Computed values

DFT (LDA) gives TaFe2Ni2Zn in Imm2 (1 + 1 superlattice) (remark: doubtful) a volume of 11 A^3/atom.
WC gives tetragonal CoInMgPt in P4/mmm, tetragonal (1/1 superlattice) an average DOS within approximately ±0.4 eV of the Fermi level of 0.641 states/eV per atom.
DFT-PBEsol predicts that orthorhombic AuFeNiPd₃ in Pmma, orthorhombic (2/2 superlattice) has a mass per unit volume of 12.56 g/cm^3, a mean nearest-neighbor separation of 2.617 Å, an a-axis length of 11.47 Å, a cell length b of 3.787 Å, a cell length c of 7.678 Å and a mean bond length at the Fe site for 12-fold coordination of 2.685 Å.
DFT-PBEsol gives orthorhombic Br₂F₂KRb in Cmme, orthorhombic (2/2 superlattice) an electron band mass of 1.03 mₑ.
DFT-r2SCAN predicts that monoclinic ordered YSi₁.₅Ge₁.₅ in C2/m, monoclinic (2/2 superlattice) has an average DOS within approximately ±0.4 eV of the Fermi level of 0.326 states/eV per atom.
r²SCAN+rVV10 gives hexagonal tin monotelluride in P6₃/mmc, hexagonal a calculated bandgap of 0.0 eV. Measurements on SnTe (Fm-3m) find a band gap of 0.2 eV.
DFT-PBEsol predicts that V3Mo3Si2 in R-3 (2 + 2 superlattice) has a ΔEf of -0.5 eV/atom.
DFT-HSE06 predicts that orthorhombic CoIrMo₂Rh₂Ta₂ in Pmmm, orthorhombic (2/2 superlattice) has a volume of 15 A^3/atom.